DFT results

Crystal, Space group, expt., Method, Cell volume per atom [Å^3/atom]
Zr2TaZn, P4/mmm, -, r2SCAN meta-GGA, 19.5
hexagonal strontium platinum indium germanide Sr3PtIn3Ge2, P-62m, -, r2SCAN meta-GGA, 25.3
rhombohedral potassium sodium chromium bromide KNa2CrBr6, R3, -, r2SCAN+U+rVV10, 29.4
orthorhombic intermetallic ZrNi5Zn7, Imm2, -, r2SCAN meta-GGA, 13.1
Sr2MgAg2, P4/mbm, -, r2SCAN meta-GGA, 29.8
Ba8La, I4/mmm, -, r2SCAN meta-GGA, 62.7
orthorhombic intermetallic ZrCuGa2, Cmcm, -, r2SCAN meta-GGA, 15.9
Ti5TaRh4, P4/mmm, -, r2SCAN meta-GGA, 15.2
cubic scandium iron antimonide ScFe4Sb12, Im-3, -, r2SCAN meta-GGA, 22.6
monoclinic potassium magnesium bromide K2Mg3Br8, C2/m, -, r2SCAN+rVV10, 30.8
rhombohedral Fe3Cr2P6TeO24, R3, -, r2SCAN+U, 11.8
hexagonal niobium manganese boride NbMn3B2, P6/mmm, -, r2SCAN meta-GGA, 10.8
tetragonal intermetallic Co5Zn4, I4/mmm, -, r2SCAN meta-GGA, 12.0
monoclinic potassium sodium hafnium oxide KNaHfO3, C2/c, -, r2SCAN meta-GGA, 15.9
CuPt-ordered In0.5Ga0.5Sb, -, -, r2SCAN+rVV10, 31.6
RbK2TcO4, I-42m, -, r2SCAN meta-GGA, 19.2
orthorhombic lithium barium lutetium sulfide LiBaLuS3, Cmcm, -, r2SCAN meta-GGA, 22.9
NaPbMoF6, P-31c, -, r2SCAN+U, 16.0
orthorhombic intermetallic ScHf3, Imm2, -, r2SCAN meta-GGA, 22.7
trigonal thallium silver manganese chloride Tl3AgMn2Cl9, P-3m1, -, r2SCAN+U+rVV10, 24.9
Na2MnI2Br2, Cmmm, -, r2SCAN+U+rVV10, 30.5
monoclinic Sn4SiTe6, Cc, -, r2SCAN+rVV10, 36.0
PbZr(BO3)2, R-3c, -, r2SCAN meta-GGA, 12.5
tetragonal yttrium iron ruthenium phosphide YFeRuP2, I-4m2, -, r2SCAN meta-GGA, 14.7
hexagonal intermetallic SrPd3Sn2, P6/mmm, -, r2SCAN meta-GGA, 21.6
triclinic VBO4, P-1, -, r2SCAN meta-GGA, 11.8
triclinic C9H5N, P-1, "volume = 11.28 Å³/atom (120 K, diffraction)", r2SCAN+rVV10, 10.7
orthorhombic intermetallic Fe3Pd5, Cmmm, -, r2SCAN meta-GGA, 14.1
monoclinic chromium iron gallium nitride CrFe2GaN, C2/m, -, r2SCAN meta-GGA, 11.6
Ca2IBr3, P-3m1, -, r2SCAN+rVV10, 34.6
monoclinic mercury gallium iodide Hg3Ga4I4, C2/m, -, r2SCAN+rVV10, 32.9
LaCuGe, I41md, -, r2SCAN meta-GGA, 22.0